[r2SCAN+U] Cu5FeGa2Rh4O13 in P-6m2: mass density = 6.57 g/cm3, E_hull (compound itself excluded from the hull) = 36 meV/atom
[r2SCAN+U] SrBiCdFeO6 in R3: volume per atom = 12.9 Å³/atom
[r2SCAN+U] CuV2O6 in C2 (remark: the magnetic order is undecided): max. atomic moment = 0.71 μ_B, saturation magnetization = 0.08 T, energetic preference for ferromagnetism over the lowest-lying alternative ordering = 0.0 meV per magnetic atom [measured: CuV2O6 (P-1): ordered moment = 0.72 μB (for Cu, assuming one of two possible magnetic structures, extrapolated to 0 K, by neutron diffraction, on a powder)]
[r2SCAN+rVV10] rhombohedral Ru₂SeS₃ in R-3: volume per atom = 15.5 Å³/atom
[r²SCAN] monoclinic Ag₃PdGaO₄ in P2₁/m (remark: the magnetic order is undecided): net magnetization = 0.01 Bohr magnetons per atom
[r2SCAN+rVV10] tetragonal AgHg₆AlTe₈ in P-42m: mass density = 7.29 g/cm3, E_hull (compound itself excluded from the hull) = 5 meV/atom, cohesive energy = 2.18 eV per atom, total density of states (TDOS) at EF = 0.00 per eV per atom
[HSE06] triclinic K₆PbMgSc₄S₁₂ in P-1: mass density = 3.04 g/cm3
[r²SCAN] cubic Ir₂P in Fm-3m: r2SCAN electron-phonon resistivity at 300 K in the lowest-resistivity direction = 3.85 μΩ cm, maximum-to-minimum directional resistivity ratio from the r²SCAN functional = 1.00, phonon contribution to the resistivity at 77 K (Ziman formula, r2SCAN meta-GGA) = 0.63 μΩ cm, phonon-limited temperature coefficient of resistivity α (r2SCAN, 300 K) = 0.369 % per K, Drude relaxation time at 300 K (r2SCAN) = 20.1 fs, r2SCAN plasma frequency = 7.94 eV
[r2SCAN+rVV10] monoclinic Ga₂TeF₄ in P2₁/m: calculated smallest direct band-gap energy Eg,dir = 2.45 eV
[r²SCAN] orthorhombic Mo₆AgC in Amm2: ΔHf = 0.05 eV per atom
[r2SCAN+rVV10] Ag3As2 in Pbcm: net magnetization = 0.00 Bohr magnetons per atom
[r²SCAN] hexagonal Lu₂Co₁₅Ru₂ in P6₃/mmc: net magnetization = 1.49 Bohr magnetons per atom
[r²SCAN] orthorhombic MgAu₃Al₅ in Imm2: direction-averaged CLTE at 300 K (full QHA with r2SCAN) = 12.1 ppm/K, fraction of the positive contribution to thermal expansion canceled by modes with negative Grüneisen parameters at 300 K (r2SCAN) = 0.00 %
[r²SCAN] YFe3Al2 in P6/mmm (remark: the magnetic order is undecided): net magnetization = 0.96 Bohr magnetons per atom
[r²SCAN] tetragonal Mg₅Ni₃O₈ in I4/mmm: shear modulus = 123.1 GPa, E = 301 GPa
[HSEsol] cubic Cs₂CuInCl₆ in Fm-3m: ΔHf = -1.54 eV per atom
[r²SCAN] (011) monoclinic La₂MoO₆ surface in P2₁/c: surface formation energy = 0.69 J/m2
[r²SCAN] tetragonal CaCo₂O₄ in P4₁22: volume per atom = 10.4 Å³/atom
[the RPA on the volume (on r2SCAN's orbitals)] tetragonal Mg₅Fe₃H₂₀ in I-4m2: equilibrium volume V0 within the random phase approximation (RPA) = 6.91 Å³/atom
[r²SCAN] (105) orthorhombic CuBe₄Zn₃P₅ surface in Imm2: surface formation energy = 0.53 J/m2
[r²SCAN] cubic CaPtH₆ in F-43m: mass density = 4.48 g/cm3, cohesive energy = 3.20 eV per atom
[r2SCAN+rVV10] rhombohedral MoAuAsS in R3m: ΔHf = -0.28 eV per atom
[r2SCAN+rVV10] triclinic Au₄MoTe₄ in P-1: ΔHf = -0.04 eV per atom
[r²SCAN] CrCoGa4 in P4/mmm: mass density = 7.20 g/cm3, E_hull (compound itself excluded from the hull) = 50 meV/atom, cohesive energy = 3.38 eV per atom, total density of states (TDOS) at EF = 0.32 per eV per atom